DFT results

ScGa3Al2N6 in P3m1
functional: LDA
remark: doubtful
m_e*: 0.99 m_0

trigermanium tetranitride in #220, biaxially strained by -1.5% in the (111) plane
functional: GGA-PBE
computed E_g^dir: 2.194 eV

lead tantalum tin oxide Pb2TaSnO6 in #123
functional: SevenNet-l3i5 (machine-learned potential)
bulk modulus B: 97 GPa

Cu2GeO2 in #15
functional: r²SCAN
remark: doubtful
directionally averaged hole effective mass (harmonic mean): 1.417 m_0

monoclinic zirconium(IV) oxide in #14, pressurized to 8 GPa
functional: GGA-PBEsol
average volume per atom: 11 Å³ per atom
experiment: ZrO2 (P21/c) at ambient pressure: volume = 11.88 Å³/atom (diffraction)

dibismuth tritelluride in #166, biaxially strained by -0.75% in the (0001) plane
functional: PBE+D3(BJ)
elastic strain energy: 0.891 meV/atom
mean biaxial stress (tension positive): -0.509 GPa

diantimony trisulfide in #166, +1% biaxial (0001) strain at constant perpendicular cell length
functional: PBE+D3(BJ)
remark: doubtful: the gap is so narrow that the bands may be inverted
m_e*: 0.18 m_0

vanadium tantalum oxide VTaO4 in #36, pressurized to 5 GPa
functional: GGA-PBEsol
average volume per atom: 11 Å³ per atom

zinc-blende InSb in F-43m, +3% biaxial strain in the (001) plane, other dimensions held
functional: GGA-PBEsol
elastic strain energy: 15.07 meV/atom
mean biaxial stress (tension positive): 2.530 GPa

α-Hg2MoO4 in C2/c, +1.6% uniaxial strain along [001]
functional: LDA
directionally averaged hole effective mass (harmonic mean): 0.529 m_0

hcp elemental tin in #194, pressurized to 1.5 GPa
functional: SevenNet-0 (machine-learned potential)
remark: without LO-TO splitting
highest Γ-point phonon frequency: 67 cm^-1
experiment: Sn (β-Sn, I41/amd): highest zone-centre phonon = 126.6 cm⁻¹ (Γ5 mode, zero-pressure value of fit to pressure data, Raman spectroscopy)

Mg3Cd2Se2Te3 in #8
functional: GGA-PBE
remark: doubtful
directionally averaged hole effective mass (harmonic mean): 0.354 m_0

GeSi3O8 in #160
functional: LDA
lattice constant a: 5.313 Å
c lattice constant: 26.11 Å
mass density: 2.223 g/cc
avg. NN distance r_NN: 1.610 Å

GaIn3PAs3 in #160, uniaxial [11-20] strain of -1.5%
functional: PET-OMAD-S+D3(BJ) (machine-learned potential)
average volume per atom: 25 Å³ per atom

HgCd2S2Se in #156, biaxially strained by -0.8% in the (0001) plane
functional: GGA-PBE
elastic strain energy: 1.066 meV/atom
mean biaxial stress (tension positive): -0.696 GPa

Ni2AlFe intermetallic in #123, uniaxial [001] strain of +1.5%
functional: revPBE
net magnetic moment μ: 0.9 Bohr magnetons per atom

Al4TeSe2S in P3m1, -0.75% biaxial strain in the (0001) plane
functional: PBE+D2
elastic strain energy: 1.038 meV/atom
mean biaxial stress (tension positive): -0.890 GPa

MnFeNi6 intermetallic in #225
functional: GGA-PBE
bulk modulus B: 188 GPa

indium sesquitelluride in #71
functional: PBE+D3(BJ)
electronic density of states at the Fermi level N(E_F): 0.520 states/eV per atom
relative energy E_rel (reference: R-3m structure): 35.16 meV/atom

hafnium(IV) oxide in #12
functional: AM05
remark: doubtful: it includes the strain energy of another functional's geometry
E_f: -3.5 eV per atom
experiment: HfO2 (monoclinic, P21/c): formation enthalpy = -1144.7 kJ/mol, or -3.9547 eV/atom (298 K)

strontium dioxide in #139
functional: GGA-PBEsol
remark: doubtful
directionally averaged hole effective mass (harmonic mean): 2.348 m_0

niobium chromium selenide NbCrSe2 in #187, biaxially strained by +2% in the (10-10) plane
functional: r²SCAN
remark: not the ground state
computed VBM–CBM gap: 0.0 eV

ScGaN2 in P3m1
functional: HSEsol
computed VBM–CBM gap: 3.3 eV

lanthanum titanium nickel sulfide La2TiNiS6 in #225
functional: GGA-PBEsol
N(E) within ~0.2 eV of E_F: 0.314 states/eV per atom